Mg7SeTe6 in R-3m, -1.2% biaxial strain in the (0001) plane by DFT-PBE → hole mass (harmonic mean over directions) 0.357 m_e, energy relative to the unstrained cell 2.416 meV/atom, mean in-plane stress, positive in tension -1.259 GPa
Ga3NPAs in P3m1, #156 by DFT (r2SCAN) → density of states within about 0.2 eV of the Fermi level 0.070 states/eV per atom
In3ScN4 in P-43m, #215, with the lattice vectors of Y3ScN4 by DFT-PBE → calculated smallest direct gap 0.743 eV
SnSi7 in P3m1, #156 by optB88-vdW → density of states within about 0.2 eV of the Fermi level 0.087 states/eV per atom
Nb2O5 in Pmmn, #59 by r²SCAN+rVV10 → energy of formation -2.90 eV/atom; vs lab value: Nb2O5 (phase not stated): formation enthalpy = -1899.5 kJ/mol (powder, 298.15 K)
Ti3CN2 in Cmcm, #63 by LDA (VWN) → calculated band gap 0.00 eV
Hf2V2GeSi in P4mm, #99 by DFT (r2SCAN) → energy of formation -0.74 eV/atom
GeSi2O6 in C2, #5, [100], [010] shear strain component = +3% by PET-MAD-S 1.6 (machine-learned potential) → energy relative to the unstrained cell 1.117 meV/atom, shear stress 0.886 GPa
Sn2OF2 in C2/m, #12, (001) in-plane biaxial strain of +1% by DFT (LDA) → energy relative to the unstrained cell 0.471 meV/atom, mean in-plane stress, positive in tension 0.538 GPa
CaF2 in P4_2/mnm, #136 by DFT-PBE → hole mass (harmonic mean over directions) 4.762 m_e
W2MoS3Se3, 2D sheet, uniaxial strain of +2.4% in the sheet plane, transverse to the shortest primitive vector, no Poisson relaxation by DFT-PBEsol (remark: doubtful) → ionization energy 5.40 eV
FeSn2 in P4/mmm by DFT-PBE → volume 20.7 Å³/atom; vs lab value: FeSn2 (I4/mcm): volume = 18.92 Å³/atom (295 K, diffraction)